Computed values

formula  space group  system  theory  remark  result  measured
BiO2  No. 136  -  DFT (PBEsol)  -  density of states within about 0.2 eV of the Fermi level 0.375 states/eV per atom  -
Al6P5As  No. 25  -  GFN1-xTB (tight binding)  -  lowest optical phonon at the zone centre (negative if imaginary) 68.83 cm⁻¹  -
Zr3NbO8  No. 47  -  SevenNet-l3i5 (machine-learned potential)  -  bulk modulus 257 GPa  -
SiCO4  P21  -  r2SCAN meta-GGA  -  volume 10.6 Å³/atom  -
ZrCd2  No. 139  +1.5% biaxial strain in the (001) plane  revTPSS  -  density of states within about 0.2 eV of the Fermi level 0.661 states/eV per atom; mean Fermi velocity 5.211 10⁵ m/s  -
TaNbTiSi6  P2  -  PET-OMat-S (machine-learned potential)  -  volume 14.6 Å³/atom  -
Hf3NbO8  No. 221  at 1.5 GPa  LDA (VWN)  doubtful: the average over energy may be far from the value at the Fermi level itself, and can even change the other way  density of states within about 0.4 eV of the Fermi level 0.325 states/eV per atom  -
coesite (SiO2)  -  -1.5% biaxial strain in the (001) plane  non-SCC DFTB (tight binding)  -  volume 10.8 Å³/atom  unstrained SiO2 (C2/c): volume 11.39 Å³/atom (diffraction)
cubic SrHfO3  Pm-3m  -  DFT-LDA  -  Poisson's ratio (Hill average) 0.248; longitudinal speed of sound in a polycrystal 6.651 km/s; transverse speed of sound in a polycrystal 3.849 km/s; elastic Debye temperature 534.9 K  SrHfO3 (orthorhombic perovskite, Pnma): longitudinal speed of sound 6118 m/s, or 6.118 km/s (ceramic, 298 K, 91% dense, ultrasonic pulse-echo), transverse speed of sound 3531 m/s (ceramic, 298 K, 91% dense, ultrasonic pulse-echo), Debye temperature 490 K (ceramic, from elastic constants, 91% dense, ultrasonic pulse-echo)
Au2CdSiS4  No. 121  at 4 GPa  PBE0@PBE  -  calculated band gap 1.81 eV  -
TiGeN2O  No. 9  +0.75% shear strain between [001] and [100]  GW (G0W0 from PBE)  -  calculated smallest direct gap 4.476 eV  -
NbZrO4  No. 123  +1.2% uniaxial strain along [110]  MACE-MPA-0 (machine-learned potential)  -  energy relative to the unstrained cell 2.234 meV/atom; uniaxial stress, positive in tension 5.404 GPa  -